Simulation summary

DFT-PBEsol gives SrZnRhSn₂ (P4/nmm, #129) a formation energy per atom of -0.5 eV atom⁻¹.
DFT (LDA) gives LaCO (C2/m, #12) (remark: doubtful: it includes the strain energy of another functional's geometry) a formation energy per atom of -2.0 eV atom⁻¹. Experimentally, LaCO (C2/m) has a formation enthalpy of -1339 kJ/mol for La2O2C2 (CO equilibrium pressure over La2O3 + C).
vdW-DF-cx predicts that ZrIr₂Cu (P4/mmm, #123) (remark: doubtful: it includes the strain energy of another functional's geometry) has a formation energy per atom of -0.6 eV atom⁻¹.
DFT-HSE06 predicts that SrSnO₃ (Cmcm, #63) has a formation energy per atom of -2.2 eV atom⁻¹.
PET-OMat-S (machine-learned potential) gives Hf₂ZrTi₃In₂ (Fmmm, #69) a formation energy per atom of -0.1 eV atom⁻¹.
PET-OMAD-S (machine-learned potential) predicts that BaRu₂BP (I4mm, #107) has a formation energy per atom of -0.6 eV atom⁻¹.
mBEEF predicts that AlVO4 (F-43m) (remark: doubtful: it includes the strain energy of another functional's geometry) has a formation energy per atom of -2.9 eV atom⁻¹.
SOGGA gives Mg₂CdZnO₄ (P3m1, #156) (remark: doubtful: it includes the strain energy of another functional's geometry) a formation energy per atom of -1.9 eV atom⁻¹.
optPBE-vdW gives ZrRu (Cmcm, #63) a formation energy per atom of -0.6 eV atom⁻¹. When ZrRu (Pm-3m) is measured, the formation enthalpy is -137 kJ/mol (calorimetry).
rVV10 gives MoRu6Co3 (P3m1) (remark: doubtful: it includes the strain energy of another functional's geometry) a formation energy per atom of 0.1 eV atom⁻¹.
DFT (LDA) predicts that TaV₂Si₆ (C222, #21) (remark: doubtful: it includes the strain energy of another functional's geometry) has a formation energy per atom of -0.5 eV atom⁻¹.
DFT-PBEsol gives Ta₂Nb₂Ru (I4/mmm, #139) a formation energy per atom of -0.2 eV atom⁻¹.
mBEEF gives V₄NiPd₂ (Cmmm, #65) (remark: doubtful: it includes the strain energy of another functional's geometry) a formation energy per atom of -0.1 eV atom⁻¹.
DFT-r2SCAN predicts that MgZnO₂ (P4̄m2, #115) has a formation energy per atom of -2.2 eV atom⁻¹.
DFT-PBEsol gives stannite-type Cu₂HgSiTe₄ a formation energy per atom of -0.1 eV atom⁻¹.
DFT-HSE06 gives Ba₂WO₅ (Pnma, #62) (remark: doubtful: it includes the strain energy of another functional's geometry) a formation energy per atom of -2.7 eV atom⁻¹.